First-principles data

Within DFT-LDA, Fe3N8 (R-3m) (uud state) is found to have a calculated Eg of 0.00 eV. CuSiO3 (copper(II) metasilicate) (Pmma) (under biaxial strain of -2.4% in the (001) plane) was studied in mBEEF (remark: not the ground state), where its calculated Eg equals 1.46 eV. As measured, unstrained CuSiO3 (dehydrated dioptase, R-3) has a band gap of 3.52 eV (powder, 300 K, UV-VIS reflectance). Within vdW-DF-cx, RuB2 (Pmmn) is found to have a calculated Eg of 0.00 eV. In experiments on it, the band gap is 0 eV (a metal, no gap). F (I4/m) was studied in DSH, where its calculated Eg equals 13.49 eV. InTiSc2 (P4/mmm) (lattice fixed to that of Sc2ZrIn) was studied in r²SCAN, where its calculated Eg equals 0.00 eV. Within SCAN0, Zn3Cd2MgS6 (P3m1) (under biaxial strain of -1% in the (11-20) plane) is found to have a calculated Eg of 3.49 eV. Within GW (G0W0@HSE06), Al3Ga4NP6 (R3m) is found to have a calculated Eg of 1.54 eV. Within HSE, Sn3CuAgCo7 (Imm2) is found to have a calculated Eg of 0.00 eV. Within mBJ, In2PAs (Pm) (under biaxial strain of +2.4% in the (001) plane) is found to have a calculated Eg of 0.71 eV. Within B3PW91, Mg2CdZn2Se5 (I-4m2) (on the lattice of Mg2CdZn2S5) is found to have a calculated Eg of 3.52 eV. Within r²SCAN, MgCs2Si (Cmcm) is found to have a calculated Eg of 0.59 eV. InGaCl6 (C2) was studied in DD-r²SCANH, where its calculated Eg equals 6.69 eV.